Simulation summary

- NaSmP2S6 (P2_1/c, No. 14): r²SCAN-L lattice parameter along the a axis 11.696 Å, b-axis lattice constant 7.341 Å, c 11.096 Å, angle β between lattice vectors a and c 111.86 degrees
- L21 Ni2VGa: BLYP lattice parameter along the a axis 5.888 Å [measured: a = 5.806 Å (diffraction)]
- α-SrSiO3: PBE+D3 lattice parameter along the a axis 12.340 Å, b-axis lattice constant 7.149 Å, c 10.925 Å, angle β between lattice vectors a and c 111.54 degrees [measured: a = 12.305, b = 7.129, c = 10.861 Å (single crystal, single-crystal diffraction, on the paper's own axes)]
- C15 Laves phase CeIr2: OFR2 lattice parameter along the a axis 7.543 Å [measured: a = 7.571 Å (C15 Cu2Mg type)]
- delta-NbN: vdW-DF3-opt2 lattice parameter along the a axis 4.403 Å [measured: a = 4.42 Å (rock salt)]
- Sr2AlNbO6 (Fm-3m): r²SCAN0 lattice parameter along the a axis 7.739 Å [measured: a = 7.779 Å (295 K, X-ray powder diffraction)]
- Fe2Ge3 (P-4c2, No. 116): PBE0 lattice parameter along the a axis 5.693 Å, c 9.103 Å [measured: a = 5.599, c = 8.953 Å (single crystal, 298 K, single-crystal X-ray diffraction)]
- mcconnellite (CuCrO2): optB88-vdW lattice parameter along the a axis 2.956 Å, c 17.349 Å [measured: a = 2.98, c = 17.1 Å (F5_1)]
- zircon-type LuVO4: HSE06+D3 lattice parameter along the a axis 6.980 Å, c 6.179 Å [measured: a = 7.027, c = 6.231 Å (295 K, powder XRD)]
- CeRh3 (Pm-3m, No. 221): OFR2 lattice parameter along the a axis 4.010 Å [measured: a = 4.015 Å (polycrystal, powder X-ray diffraction)]
- Na2SrGeS4 (R3c, No. 161): DFT-PBE lattice parameter along the a axis 23.902 Å, c 7.011 Å [measured: a = 23.543, c = 6.946 Å (296 K, diffraction)]
- TlTiO(PO4) (Pna2_1, No. 33): BLYP lattice parameter along the a axis 13.266 Å, b-axis lattice constant 6.642 Å, c 10.786 Å [measured: a = 12.906, b = 6.468, c = 10.519 Å (293 K, diffraction, on the paper's own axes)]
- Ti4O7 (P-1, No. 2): optB86b-vdW lattice parameter along the a axis 5.582 Å, b-axis lattice constant 6.893 Å, c 7.123 Å, unit-cell parameter α 64.22 degrees, angle β between lattice vectors a and c 71.29 degrees, interaxial angle gamma 75.30 degrees [measured: a = 5.593 Å (X-ray diffraction, on the paper's own axes)]
- AgGaTe2 (I-42d, No. 122): DFT-HSE06 lattice parameter along the a axis 6.380 Å, c 12.142 Å [measured: a = 6.29, c = 11.94 Å]
- LiF (Fm-3m, No. 225): r²SCAN+D3 lattice parameter along the a axis 3.959 Å [measured: a = 4.027 Å (single crystal, from 2d spacing of (200) planes)]
- CuP2 (P2_1/c, No. 14): DFT-r2SCAN lattice parameter along the a axis 5.764 Å, b-axis lattice constant 4.792 Å, c 7.505 Å, angle β between lattice vectors a and c 112.48 degrees [measured: a = 5.8, b = 4.806, c = 7.526 Å (X-ray diffraction, on the paper's own axes)]